rhombohedral LaRhSi$_2$ [R-3m] by DFT (PBEsol) -> volume per atom 18.8 Å^3/atom
monoclinic Ti$_2$PSe$_2$ [C2/m] by rVV10 -> volume per atom 19.6 Å^3/atom
tetragonal Hf$_4$Ge$_4$SeS$_3$ [I4mm] by HSE06 hybrid DFT -> volume per atom 17.7 Å^3/atom
tetragonal ZrAgGa$_2$ [P4/mmm], at 1.5 GPa by r2SCAN meta-GGA -> volume per atom 17.3 Å^3/atom
orthorhombic NbWTiC$_3$ [Amm2] by HISS -> volume per atom 10.7 Å^3/atom
rhombohedral AlB$_4$N$_3$P$_2$ [R3m], -1% biaxial strain in the (0001) plane by DFT (PBEsol) -> volume per atom 8.9 Å^3/atom
tetragonal MgCa$_4$O$_5$ [I4/m] by SevenNet-l3i5 (machine-learned potential) -> volume per atom 13.3 Å^3/atom
cubic Zr$_6$PtAg [Pm-3] by HISS -> volume per atom 20.7 Å^3/atom
tetragonal SrCrGe [P4/nmm] by DFT (PBEsol) (remark: not the ground state) -> volume per atom 22.7 Å^3/atom
monoclinic Ca$_3$NbO$_4$ [P2/c] by DFT (PBEsol) -> volume per atom 12.4 Å^3/atom
FePtRhGe [F-43m] by HSE06 hybrid DFT (remark: doubtful) -> volume per atom 14.1 Å^3/atom
tetragonal TiZr$_4$Zn$_3$ [P4/mmm] by r2SCAN-L (remark: doubtful: it relaxed to a cell whose proportions differ from the given one's by over 8%) -> volume per atom 19.0 Å^3/atom
tetragonal CeFeGe$_3$ [I4mm], at 5 GPa by PET-OMat-S (machine-learned potential) -> volume per atom 17.5 Å^3/atom
tetragonal BaScNi$_2$Si$_2$ [P4mm] by HSE06 hybrid DFT -> volume per atom 20.1 Å^3/atom
cubic LiPbSb [F-43m] by r2SCAN meta-GGA -> volume per atom 31.8 Å^3/atom
orthorhombic tungstic oxide [Pbcm] by r2SCAN meta-GGA -> volume per atom 14.0 Å^3/atom [measured: WO3 (P21/c): volume = 13.24 Å³/atom (diffraction)]
orthorhombic Ti$_3$Zn$_2$In [Cmmm] by SOGGA -> volume per atom 15.9 Å^3/atom
trigonal NbMoSe$_3$Te [P3m1], -1% biaxial strain in the (0001) plane by rVV10 -> volume per atom 23.0 Å^3/atom
orthorhombic Ti$_4$C$_3$Si [Pmm2] by HSE06 hybrid DFT -> volume per atom 12.2 Å^3/atom
hexagonal zirconium(IV) sulfide [P6$_3$mc], +3% uniaxial strain along [11-20] by rVV10 -> volume per atom 23.7 Å^3/atom
D1a MoNi$_4$ by PET-OMAD-S (machine-learned potential) -> volume per atom 11.2 Å^3/atom [measured: volume = 11.66 Å³/atom (diffraction)]
tetragonal aluminum orthophosphate [I-4] by MACE-MPA-0 (machine-learned potential) -> volume per atom 16.4 Å^3/atom [measured: volume = 12.94 Å³/atom (diffraction)]
rhombohedral CdZnIn$_4$O$_8$ [R3m], -0.8% biaxial strain in the (0001) plane by AM05 -> volume per atom 13.4 Å^3/atom
tetragonal NbMo$_3$ [P4/mmm] by r2SCAN meta-GGA -> volume per atom 16.2 Å^3/atom